| Compound | Space group | Method | Result | observed |
|---|---|---|---|---|
| Ba2MgIn3Sn4 | P-4m2 | r2SCAN | heat of formation -0.46 eV/atom | - |
| Sc2MgNb | P4/mmm | r2SCAN | ε_2 at 0.5 eV excluding the intraband (Drude) term 52; ε_2 at 0.75 eV excluding the intraband (Drude) term 42; ε_2 at 1 eV excluding the intraband (Drude) term 36; ε_2 at 1.25 eV excluding the intraband (Drude) term 39; ε_2 at 1.5 eV excluding the intraband (Drude) term 24; ε_2 at 2 eV excluding the intraband (Drude) term 19 | - |
| Mg6Ga5Bi | Cmmm | r2SCAN | calculated SOC-corrected band gap 0.00 eV | - |
| NiAuAs2 | P-3m1 | r2SCAN | Ni 3d orbital occupancy per atom 8.8; E_F-referenced center of mass of the occupied Ni 3d partial DOS -2.33 eV; Au 5d orbital occupancy per atom 9.6; E_F-referenced center of mass of the occupied Au 5d partial DOS -4.75 eV; As 4s orbital occupancy per atom 1.8; E_F-referenced center of mass of the occupied As 4s partial DOS -11.24 eV | - |
| NiV2Se4 | P-3m1 | r²SCAN+rVV10 | conduction-band effective mass parallel to the ab plane 1.4 m_0 | - |
| La3CoAl2O9 | P-3m1 | r²SCAN+U | La 5d orbital occupancy per atom 1.1; occupied La 5d band center relative to the valence band maximum -2.75 eV; La 4f orbital occupancy per atom 0.2; occupied La 4f band center relative to the valence band maximum -1.70 eV; Co 3d orbital occupancy per atom 7.1; occupied Co 3d band center relative to the valence band maximum -2.08 eV | - |
| Ca4IrO6 | R-3c | r2SCAN | mean local plus induced spin moment per Ir atom 1 μ_B | - |
| orthorhombic Y3Ge5 | - | r2SCAN | shear modulus G 46.5 GPa; tensile modulus 116 GPa; lateral contraction ratio ν 0.25; density 6.08 g/cc; bulk modulus 78.2 GPa; universal elastic anisotropy (A_U) 0.20 | - |
| CuRh2O4 | I41/amd | r2SCAN | σ_abs/V for a small spherical nanoparticle in water at λ = 400–700 nm 10 μm²/μm³; σ_abs/V for a small spherical nanoparticle in water at λ = 700–1350 nm 4.7 μm²/μm³ | - |
| RbAg3Cd(CN)6 | P312 | r²SCAN + SOC | spin splitting ΔE_VB 0.00 meV; spin-orbit-induced spin splitting in the conduction band 0.00 meV | - |
| CeMg3 | Fm-3m | r2SCAN | V/N 25.6 A^3/atom | volume = 25.78 Å³/atom (diffraction) |
| Sc3Mg3PtAu2 | P-62m | r2SCAN | V/N 19.8 A^3/atom | - |
| Sr2CaGaO | P4/mmm | r²SCAN+rVV10 | worst-axis ρ_0λ 43.9 ×10⁻¹⁶ Ω m² | - |
| Sc3Co2Si3 | Cmcm | r2SCAN | V/N 15.6 A^3/atom | - |
| CoTi(PO4)2 | P-1 | r²SCAN+U | energy above the convex hull 34 meV/atom; density 3.53 g/cc | - |
| V5GeSi2 | I4/mcm | r2SCAN | V 3d orbital occupancy per atom 4.0; E_F-referenced center of mass of the occupied V 3d partial DOS -2.07 eV; Ge 4s orbital occupancy per atom 1.4; E_F-referenced center of mass of the occupied Ge 4s partial DOS -9.78 eV; Ge 4p orbital occupancy per atom 3.2; E_F-referenced center of mass of the occupied Ge 4p partial DOS -3.76 eV | - |
| Ta5Ga2Sn | I4/mcm | r2SCAN | real relative permittivity (n² − k²) at 633 nm 3.7; imaginary part of the dielectric function at 633 nm 18 | - |
| BaPt2ZnGa | I-4m2 | r2SCAN | intraband plasma frequency 5.01 eV; RMS Fermi velocity 6.76 ×10⁵ m/s; electrical resistivity times electron MFP 13.9 ×10⁻¹⁶ Ω m²; minimum plasma frequency 4.43 eV; largest principal plasma frequency 5.27 eV; ρλ along the most favorable axis 12.5 ×10⁻¹⁶ Ω m² | - |
| Sr2NiZn6Ga | R-3m | r2SCAN | bare conduction-electron plasma energy E_p 3.09 eV; smallest principal Drude plasma energy ħω_p 2.92 eV; ħω of the lowest plasmon 11.44 eV; plasmonic quality factor −ε_1/ε_2 at 633 nm 0.19; solar absorptance of an opaque sample 38 %; daylight transmittance of a 10 nm film 24 % | - |
| La3Pt2Si2N3 | I4/mmm | r2SCAN | Si 3p orbital occupancy per atom 2.4; E_F-referenced center of mass of the occupied Si 3p partial DOS -5.09 eV; N 2p orbital occupancy per atom 4.0; E_F-referenced center of mass of the occupied N 2p partial DOS -3.49 eV | - |
| Cs3Sc2Cl9 | R-3c | r²SCAN+rVV10 | cesium electric field gradient (V_zz) 1.41 ×10²¹ V/m²; η of the EFG at Cs 0.37; Cs NQCC (absolute value) 0.117 MHz; highest zero-field quadrupole resonance frequency of the Cs nuclei 0.025 MHz; scandium electric field gradient (V_zz) 1.06 ×10²¹ V/m²; η of the EFG at Sc 0.00 | - |
| Hf4Co3Ir | R-3m | r2SCAN | magnetic moment 0.47 μ_B/atom | - |
| alpha-tribasic sodium phosphate | - | r²SCAN shifted to the HSE06 gap | energy at which direct absorption first reaches 1 per micrometre 7.10 eV; calculated absorption onset relative to the band gap 0.92 eV; energy at which direct absorption first reaches 10 per micrometre 7.75 eV; α_direct at λ = 589 nm 0.00 per μm; ideal solar conversion efficiency of a 0.5 micron thick PV cell without phonon-assisted absorption 0.0 % | - |
| CsCrP2SeS6 | C2 | r²SCAN+rVV10 | Cr NQCC (absolute value) 1.56 MHz; highest zero-field quadrupole resonance frequency of the Cr nuclei 0.797 MHz; phosphorus electric field gradient (V_zz) 2.20 ×10²¹ V/m²; η of the EFG at P 0.41; selenium electric field gradient (V_zz) -47.9 ×10²¹ V/m²; η of the EFG at Se 0.47 | - |
| K2Mg2TeO6 | C2/m | HSE06 | calculated minimum vertical gap between the valence and conduction bands 5.27 eV; calculated SOC-corrected band gap 4.96 eV; calculated direct band gap with SOC 5.27 eV | - |
| Ta2NbW | P4/mmm | r2SCAN | shear modulus G 50.9 GPa; tensile modulus 142 GPa; lateral contraction ratio ν 0.39; density 15.2 g/cc; bulk modulus 217 GPa; universal elastic anisotropy (A_U) 0.24 | - |
| BiMnAlO5 | Pbam | r²SCAN+U | average QTAIM atomic volume of Bi 15.9 Å3; average QTAIM atomic volume of Mn 6.6 Å3; average QTAIM atomic volume of Al 3.6 Å3; average QTAIM atomic volume of O 12.6 Å3 | - |
| Sc2ZrPt9 | P4/mmm | r2SCAN | first-neighbor distance r(Sc–Pt) 2.80 Å; shortest Pt–Pt distance 2.82 Å; first-neighbor distance r(Zr–Pt) 2.82 Å | - |
| In6Ga3Sn | R32 | r2SCAN | density 6.78 g/cc | - |
| SrFe3(PO4)3 | Imma | r²SCAN+U | hole mass along the a-axis 9.6 m_0 | - |
| YPt2In7 | I4/mmm | r2SCAN | first-neighbor distance r(Pt–In) 2.75 Å; first-neighbor distance r(Y–In) 3.18 Å | - |
| Cu2Al | Cmcm | r2SCAN | ε_2 at 3 eV excluding the intraband (Drude) term 17; ε_2 at 5 eV excluding the intraband (Drude) term 6.0 | - |